| formula | symmetry | case | experiment | theory | remark | result |
|---|---|---|---|---|---|---|
| anatase-type ZrO2 | I41/amd | - | - | G₀W₀@r²SCAN (with r²SCAN's spin-orbit coupling added) | - | calculated min. direct gap (G0W0, incl. SOC) 6.42 eV; calculated G0W0+SOC direct–fundamental gap difference 0.22 eV |
| tetragonal Cu4ZrTe4 | I-42m, No. 121 | - | - | r2SCAN | - | κ_L along a at 300 K (BTE, r2SCAN) 3.16 W/(m·K); lattice thermal conductivity along the b axis at 300 K (BTE, r2SCAN) 3.16 W/(m·K); lattice thermal conductivity along the c axis at 300 K (BTE, r2SCAN) 2.43 W/(m·K); phonon mean free path at which the normalized cumulative κ_L reaches 0.5 (BTE with r2SCAN, T = 300 K) 47.4 nm; mean κ_lat at 300 K with no phonon–isotope scattering (r2SCAN phonon BTE) 2.94 W/(m·K); four-phonon contribution to the total scattering rate of heat-carrying phonons at 300 K (BTE, r2SCAN) 10.0 % |
| monoclinic NaCaBe2(BO3)2F | Cc, No. 9 | - | - | a fit to the RPA's screening (on r²SCAN's bands) | - | inverse screening length 1.44 Å⁻¹ |
| orthorhombic ScPtAl | Pnma, No. 62 | - | - | r2SCAN | - | shear elastic modulus 36 GPa; elastic modulus (E) 100 GPa |
| monoclinic Lu2Hf2O7 | C2/m, No. 12 | - | - | HSE06 | - | lattice thermal conductivity κ_a at 300 K (Boltzmann transport, HSE06 hybrid functional) 5.82 W/(m·K); lattice thermal conductivity κ_b at 300 K from HSE06 BTE calculations 5.38 W/(m·K); c-axis κ_l at T = 300 K obtained by solving the BTE at the HSE06 level 5.33 W/(m·K); MFP below which phonons contribute 50% of κ_lat at 300 K (HSE06, BTE) 39.8 nm; isotopically pure mean κ_L at 300 K (HSE06, BTE) 5.52 W/(m·K); τ_4ph⁻¹/τ_tot⁻¹ for heat-carrying phonons at T = 300 K (HSE06, Boltzmann equation) 11.6 % |
| monoclinic CuV2Te4 | C2/m, No. 12 | - | - | r2SCAN | the magnetic order is undecided | maximum local moment m_max 1.98 μ_B; μ_0M_s 0.27 T; absolute spin polarisation at the Fermi level 14 %; energy of the lowest non-ferromagnetic order relative to the ferromagnetic state 2 meV per magnetic atom |
| orthorhombic CuInSeS (110) surface | I2_12_12_1, No. 24 | - | - | r2SCAN | - | surface energy per unit area 0.46 J/m^2 |
| tetragonal YPd2Si2 | I4/mmm, No. 139 | - | - | Meep, on r²SCAN | - | wire-grid extinction ratio (ER) at λ = 248 nm 27.4 dB; WGP transmittance at 248 nm 44 % |
| cubic MgS | F-43m, No. 216 | - | MgS (Fm-3m): volume = 17.61 Å³/atom (diffraction) | r²SCANh | - | volume 22.6 Å^3/atom |
| tetragonal CuCd2GaTe4 | I-42m, No. 121 | - | - | HSE06 | - | calculated band gap 1.34 eV |
| trigonal Bi4SnTe7 | P-3m1, No. 164 | - | - | phonons at Γ and the response to a field (r²SCAN+rVV10) | - | static dielectric constant used in AMSET 104.3; effective phonon energy for polar optical scattering 16 meV |
| ZnCr3(SO4)6 | R3 | gap: HSE06, wavelength: 365, period: 100, width: 30, height: 150 | - | r²SCAN with the gap of HSE06, with independent particles | - | 365 nm refractive index (RI) of the film 1.68; extinction coefficient k of the film at 365 nm 0.04 |